Task: estimate the the study of doping limits (r2SCAN, against HSE06's band edges) result for NaPO₃NH₃ (monosodium phosphoramidate) [P6₃, No. 173].
Answer: E_C − E_F at the n-type doping limit 2.41 eV and p-type Fermi level limit above E_v 2.11 eV

Q: What does r2SCAN, at 300 K with vibrations give for Sr-åkermanite (Sr2MgSi2O7) [P-421m]?
A: The mean atomic volume at T = 300 K (r²SCAN, lattice vibrations included) is 13.99 Å³/atom.
Experiment gives it a volume of 13.81 Å³/atom (293 K, diffraction).